{"formula": "elementary step N2H4* → NH2NH* + H* at the Hf/N-terminated (100) surface of HfN", "xc": "rev-vdW-DF2", "remark": "this method missed its lab check; the program warned about an electronic state; the barrier may be too low, as DFT didn't follow the whole path", "forward activation barrier from the adsorbed reactant [eV]": 0.67}
{"formula": "InGaZnO4 quenched into the amorphous state at 3 K ps⁻¹", "case": "Zn atom (bonded to 4 O; 2.43 Å from the defect) at interstitial H (charge -1; as a hydroxyl; nearest metals Zn at 2.4 Å, Ga at 2.5 Å, In at 2.6 Å, In at 2.7 Å and Zn at 3.0 Å)", "xc": "HSE06 on r²SCAN geometries", "remark": "such values missed their lab check; a learned potential made the glass; it may ionize in a larger cell; metals trap two of the electrons, and in HSE06 such forms are almost never as stable as charge +1; includes a lasting rearrangement of the glass", "QCC C_Q for Zn-67 [MHz]": 33.9}
{"formula": "wurtzite gallium(III) nitride", "sg": "P6_3mc, hexagonal", "case": "Li interstitial defect, direction-averaged, defect charge +1, carrier-phonon scattering not included", "xc": "HSE06 (partly with r²SCAN force constants) + T-matrix and Boltzmann transport", "remark": "the same calculation in r2SCAN missed its lab check on dopants that give free carriers; the defect's scattering is probably a little low", "lattice thermal conductivity κL (300 K, 1e17 defects/cm³) [W/(m·K)]": 238, "phonon thermal conductivity at room temperature and a defect density of 1 × 10¹⁸ cm⁻³ [W/(m·K)]": 237, "phonon thermal conductivity at room temperature and a defect density of 1 × 10¹⁹ cm⁻³ [W/(m·K)]": 222, "lattice contribution to the thermal conductivity at room temperature with 1 × 10²⁰ defects per cm³ [W/(m·K)]": 163, "κ_lat(300 K) at a defect concentration of 1×10²¹ cm⁻³ [W/(m·K)]": 86.8}
{"formula": "non-crystalline In2O3", "case": "O atom (bonded to 4 In; 2.82 Å from the defect) at interstitial H (charge -1; as H on metal; nearest metals In at 1.8 Å, In at 1.9 Å, In at 3.2 Å, In at 3.3 Å and In at 3.4 Å)", "xc": "LAK on r²SCAN geometries", "remark": "such values missed their lab check; a learned potential made the glass; usually not the lowest form at this charge; includes a lasting rearrangement of the glass", "¹⁷O quadrupole coupling C_Q (eQV_zz/h) [MHz]": 3.59}
{"formula": "two-atom system of uncharged Al and Ni in free space", "case": "lowest electronic state found, positive when Ni carries the partial positive charge", "xc": "scalar-relativistic r²SCAN", "dipole at 1.1 Å internuclear separation [D]": -0.79, "dipole at 1.2 Å internuclear separation [D]": -0.84, "dipole at 1.3 Å internuclear separation [D]": -0.71, "dipole at 1.4 Å internuclear separation [D]": -0.52, "dipole at 1.5 Å internuclear separation [D]": -0.32, "dipole at 1.6 Å internuclear separation [D]": -0.13}
{"formula": "a-Ga2O3 with interstitial O", "case": "where at net charge 0 the defect is a peroxide dumbbell, its two O ends bound to Ga at 1.95/2.01 Å and 2.02/2.13 Å respectively", "xc": "HISS", "remark": "a learned potential made the glass; not checked against measurements, and a related check on crystals missed; one site in one model", "(0/2-) level's depth below the conduction band minimum [eV]": 1.93, "(0/2-) level relative to the valence band maximum [eV]": 2.56}
{"formula": "surface reaction Al(C2H5)(ads) + H(ads) → Al(ads) + C2H6(ads) on Al/Rh-terminated RhAl(110)", "xc": "harmonic transition-state theory on r²SCAN+rVV10//rev-vdW-DF2", "remark": "the same calculation in rev-vdW-DF2 missed its lab check on barriers", "200 °C forward rate constant per site at unit coverages, log10(k/s⁻¹)": -6.1, "300 °C forward rate constant per site at unit coverages, log10(k/s⁻¹)": -2.7, "400 °C forward rate constant per site at unit coverages, log10(k/s⁻¹)": -0.4, "log10 kb (s⁻¹ per site, unit coverages) at 300 °C": 3.7}
{"formula": "bare ruthenium(0001)", "case": "tricarbonyl(trimethylenemethane)ruthenium adsorbed on a full inhibitor layer of pivalic acid (bound by tBuCOOH → C5H9O2* + ½ H2; 3.8 per nm²), supercell area of 1.57 nm²", "xc": "transition-state theory on optB88-vdW//r²SCAN+rVV10", "remark": "not checked against measurements; with estimated vibrations", "Arrhenius parameter Ea of molecular desorption at 250 °C [eV]": 0.66, "log10 k_des (k_des in s⁻¹) for desorption of the intact molecule at 150 °C": 9.7, "log10 k_des (k_des in s⁻¹) for desorption of the intact molecule at 250 °C": 11.2, "log10 k_des (k_des in s⁻¹) for desorption of the intact molecule at 350 °C": 12.2}
{"formula": "single Al atom on free-standing monolayer 1H-WSe2 with a V_WSe6 vacancy complex (one W and its six Se neighbours missing)", "xc": "r²SCAN+rVV10", "remark": "not checked against measurements; the empty opening is metastable; the atom falls into the opening, which then holds it; leaving the opening costs more", "energy barrier for passing through the monolayer from the landing site [eV]": 0.00}
{"formula": "Hf0.5Zr0.5O2:Ca (Pca2₁, 3.12% cation-site substitution, 1.56% of O sites vacant for charge balance)", "case": "coherently strained (111) film, +2% biaxial, disorder represented by one Zr16Hf15CaO63 quasirandom cell, single ferroelectric domain, 1-axis long, 3-axis parallel to the fluorite-referenced polarization", "xc": "GGA-PBEsol", "remark": "not checked against measurements", "piezoelectric constant e33 [C/m²]": -1.14, "piezoelectric constant e31 [C/m²]": -1.79, "piezoelectric constant e32 [C/m²]": -1.65, "piezoelectric constant e15 [C/m²]": -0.31, "piezoelectric constant e24 [C/m²]": 0.75}
{"formula": "bare Mo(110)", "case": "C atom (bonded to 3 C and Ru; C-C 1.41 to 1.50 Å, C-Ru 2.20 Å; one of 2 alike) of intact adsorbed (2,4-dimethylpentadienyl)(ethylcyclopentadienyl)ruthenium, coverage 0.89 per nm²", "xc": "RPBE ΔSCF on r²SCAN+rVV10 geometries", "remark": "its lab check passed, but had no case like this; partly dissociated, with a bond stretched by over 18%", "C 1s core-level binding energy (CLBE, Fermi-level reference, aligned to one measured peak) [eV]": 284.83}
{"formula": "2H-molybdenum(IV) sulfide", "sg": "P6_3/mmc, hexagonal", "case": "defect pair of an O-on-S substitution and a Ta-on-Mo substitution, 2H polytype, at the measured lattice, charge -1, Cs symmetry, local vibrational mode: the highest of 3", "xc": "r2SCAN meta-GGA", "harmonic wavenumber ν̃ [cm-1]": 552, "harmonic vibrational frequency with ¹⁸O substituted for ¹⁶O at the defect O atom [cm-1]": 525}
{"formula": "GeCl4 adsorbate on a clean TiN(100) substrate", "case": "undissociated, 0.86 molecules/nm²", "xc": "rev-vdW-DF2", "remark": "the same calculation in r2SCAN+rVV10 missed its lab check; partly dissociated, with a bond stretched by over 18%", "adsorption energy (negative if bound) [eV]": -4.21}
{"formula": "barium palladium phosphide (Ba2PdP3)", "sg": "P2_1/c, monoclinic", "case": "crystal structure from r²SCAN, cell edges a, b, c in order of increasing length", "xc": "r²SCAN + Boltzmann transport with a constant relaxation time", "remark": "this method missed its lab check on Hall coefficients for a constant mean free path; without dispersion, so weakly bound layers or chains may lie too far apart; a component's sign depends on the scattering that is assumed; so anisotropic that a polycrystal's value can lie far from the mean", "low-field ordinary Hall constant at 295 K, averaged over field directions (positive if hole-like) [×10⁻¹⁰ m³/C]": 12.3}
{"formula": "rutile-type TiO2–SnO2 superlattice with (001) interfaces", "case": "1 and 3 cation planes in turn, stress-free, space group Cmmm, the ideal rutile cell's axes a ≤ b", "xc": "GGA-PBEsol", "remark": "the same calculation in PBEsol on the r2SCAN+rVV10 structure missed its lab check", "optical relative permittivity parallel to a": 5.00, "ε∞ along b": 5.00, "ε∞ (E ∥ c)": 5.63}
{"formula": "reaction 3 Rh(CH2CHCH2)(CO)2(g) + 4/3 Si3H8(g) → Rh3Si4(s) + 3 CH3CHCH2(g) + 6 CO(g) + 23/6 H2(g)", "xc": "optB88-vdW//rev-vdW-DF2", "remark": "this method missed its lab check, putting depositions too far uphill", "electronic contribution to the reaction energy [eV]": -3.42, "Gibbs free energy change at 200 °C for gaseous reactants and products each at 1 bar [eV]": -8.52, "Gibbs free energy change at 300 °C for gaseous reactants and products each at 1 bar [eV]": -9.53, "Gibbs free energy change at 400 °C for gaseous reactants and products each at 1 bar [eV]": -10.53}
{"formula": "OAc⁻ formation from gaseous Mg(OAc)2 by electron-induced ion-pair dissociation, leaving Mg(OAc)⁺", "xc": "PBE0-D3(BJ)//ωB97X-D3(BJ)", "remark": "not checked against measurements", "minimum energy thermochemically required for the reaction at 0 K [eV]": 9.09}
{"formula": "vanadium silicide (V6Si5)", "sg": "Ibam, orthorhombic", "xc": "rev-vdW-DF2", "mean atomic volume [Å^3/atom]": 13.0, "experimental value": "volume = 13.22 Å³/atom (diffraction)"}
{"formula": "Mo((CH3)3CN)2(NH2) adsorbed on Mo/N-terminated β-Mo2N(001)", "xc": "optB88-vdW//rev-vdW-DF2", "remark": "the same calculation in rev-vdW-DF2 missed its lab check; the program warned about an electronic state", "formation energy relative to Mo(s), CH4(g), NH3(g) and H2(g) [eV]": 2.02}
{"formula": "α-cristobalite SiO2(101) slab bearing 4.9 single silanols (≡Si-OH) per square nanometer of surface", "case": "band of the skeletal bend at CH bonded to two C and Ru (mixed with the antisymmetric Ru-C stretch of CH bonded to two C and Ru; one mode per cell) at the reacting site after the step O-H* + Ru(EtCp)(dmpd) → O-Ru(EtCp)* + Hdmpd (dmpd = 2,4-dimethylpentadienyl), simulation cell of 1.6 nm²", "xc": "r²SCAN+rVV10", "remark": "not checked against measurements; the product may have lower forms", "surface-normal component of the infrared intensity per cell [km/mol]": 2.1}
{"formula": "hydroxylated m-ZrO2(-111) slab carrying 4.5 bridging OH per nm²", "case": "reaction O-H* + Ru(EtCp)2 → O-Ru(EtCp)* + EtCpH (Ru(EtCp)2 = bis(ethylcyclopentadienyl)ruthenium) at a full inhibitor layer of butanethiol (bound by BuSH + OH* → C4H9S* + H2O; 3.0 per nm²), less one molecule per cell,, cell footprint 1.33 nm², gas pressure set to 10 Pa", "xc": "transition-state theory on optB88-vdW//r²SCAN+rVV10", "remark": "not checked against measurements; from a constrained structure, not a true saddle; other bonds change too; with estimated vibrations", "base-10 logarithm of the reverse rate coefficient in s⁻¹ at 250 °C": 10.3}
{"formula": "otherwise H-passivated 4H-SiC(0001)", "case": "reaction PH2* → PH* + H* (decomposition of an adsorbed fragment; the group's H moves to a surface Si atom that is two bonds from its site) at two neighbouring top atoms (Si-PH2 and bare Si), surface supercell of 0.98 nm²", "xc": "transition-state theory on ωB97M-V//r²SCAN+rVV10", "remark": "r2SCAN+rVV10 missed its lab check on barriers", "log10 of the rate constant in s⁻¹ at 1100 °C": 11.1, "log10 of the rate constant in s⁻¹ at 1350 °C": 11.4, "log10 of the rate constant in s⁻¹ at 1600 °C": 11.6}
{"formula": "amorphous hydrogenated silicon nitride (SiN:H) with 20 atomic percent hydrogen (simulation cell Si44N62H26)", "case": "reaction Si-N + H2 → Si-H + H-N of one molecule with one Si-N bond, arithmetic mean across 3 typical bonds", "xc": "r²SCAN on r²SCAN+rVV10 geometries", "remark": "the same calculation in r2SCAN+rVV10 missed its lab check on reaction energies; the glass is a bond-switching model; at some sites the attacked bond doesn't fully break", "reaction energy ΔE referenced to the isolated molecule and the bare glass, negative if favorable [eV]": 1.79}
{"formula": "gas-phase reaction [Sn(OEt)4]2 → 2 Sn(OEt)4", "xc": "ωB97M-V//PBE0-D3(BJ)", "remark": "not checked against measurements", "dissociation enthalpy ΔH at 298 K [kJ/mol]": 155.1, "free energy change ΔG for the reaction at 298 K, 1 bar [kJ/mol]": 85, "free energy change ΔG for the reaction at 500 K, 1 bar [kJ/mol]": 39, "free energy change ΔG for the reaction at 700 K, 1 bar [kJ/mol]": -5}
{"formula": "gaseous RuHCl3⁻", "case": "doublet, anion of: trichlorohydridoruthenium", "xc": "B2GP-PLYP-D3(BJ)//ωB97X-D3(BJ)", "remark": "a ground state's spin is unsure; spin-contaminated", "quartet–doublet electronic energy gap (EQ − ED) [eV]": 0.01}
{"formula": "copper (Cu)", "sg": "Fm-3m, cubic", "case": "cleavage through a sheet of interstitial N in the (111) plane, 4.52 N atoms/nm² (1 per 4 primitive in-plane cells), charge-neutral supercell, cleavage plane between atomic layers 2.06 Å apart, N in the crystal prior to cleavage", "xc": "r2SCAN meta-GGA", "Bader charge on N [e]": -1.19, "shortest N-Cu interatomic distance [Å]": 1.917, "dilation normal to the plane of the sheet [Å]": 0.29}
{"formula": "gallium(III) phosphide (GaP)", "sg": "F-43m, cubic", "case": "C on P's site at the intrinsic stacking fault on (111), charge state -1", "xc": "PBEsol on rescaled r²SCAN geometries (VASP)", "remark": "not checked against measurements; uncertain by about 0.005 eV from the potential step across the fault", "dopant segregation energy at the site closest to the fault plane, taken from the side of the polar fault with the lower dopant energy, negative values meaning segregation is favored [eV]": 0.050, "minimum segregation energy over sites near the planar fault, for the side of the polar fault on which the defect has the lower energy, negative if bound to the fault [eV]": 0.002}
{"formula": "aqueous-phase H2O2 oxidation of the Si-Si bond in a Si(SiH3)(SnH3)(OH)-SiH3 cluster representing SiGeSn", "case": "3 additional explicit water molecules, 1 M etchant, single-step oxidation", "xc": "PBE0-D3(BJ)/SMD//B3LYP-D4", "remark": "this method missed its lab check; a lower path may exist", "ΔG‡ at 25 °C (maximum rise in G from the reactants or any prior minimum) [kJ/mol]": 118.3, "decadic logarithm of the Eyring–Polanyi rate per bond in s⁻¹ at 25 °C with etchant at 1 mol dm⁻³": -7.9}
{"formula": "wurtzite AlN", "sg": "P63mc", "case": "Si on N's site, net spin 0 μB at charge +5 and 1 μB at charge +4, in a metastable form at charge +4", "xc": "HSE06 hybrid DFT", "remark": "the same atoms are lower as another defect; it has rearranged away from the named sites; one charge is never the lowest (negative U); an unsure charge correction", "mass-weighted atomic displacement between the relaxed +5 and +4 charge states [amu^½ Å]": 7.10, "largest atom displacement on changing charge state, +5/+4 [Å]": 0.93}
{"formula": "gaseous GeO(OH)", "case": "name: hydroxooxogermanium", "xc": "r²SCAN-D4//ωB97X-D3(BJ)", "remark": "not checked against measurements", "vertical ionisation energy (VIE) [eV]": 10.50, "adiabatic IP [eV]": 9.45, "vertical electron affinity (VEA) [eV]": 2.57, "EA (adiabatic) [eV]": 2.80, "first VDE of the corresponding monoanion [eV]": 2.93}
{"formula": "dication [Ga(C2H4NO2)(H2O)4]²⁺ in water", "case": "octahedral, singlet, ligand bound by 1 O on N and 1 carbonyl O, protonated at amide N; ligand, in any protonation state: acetohydroxamate", "xc": "ωB97M-V/SMD//B3LYP-D4 with no outer waters", "Ga partial atomic charge (IAO) [e]": 1.37, "intrinsic atomic orbital charge on the acetohydroxamate ligand [e]": -0.32, "mean IAO partial charge on the H₂O ligands [e]": 0.24, "IAO charge on the most positive H [e]": 0.457}
{"formula": "zincblende SiGe", "case": "defect pair of a Ge vacancy and a F interstitial defect, an ordered alloy, charge -1, spin 1, about Cs symmetry, nucleus: Si with 4 Ge at 2.40 to 2.42 Å, 2.42 Å from the atom with the most spin, mean of 2 alike, the lower in isotropic coupling's size of 2 such", "xc": "PBEsol on HSE06 geometries", "Voronoi atomic spin population ρ [electrons]": 0.051}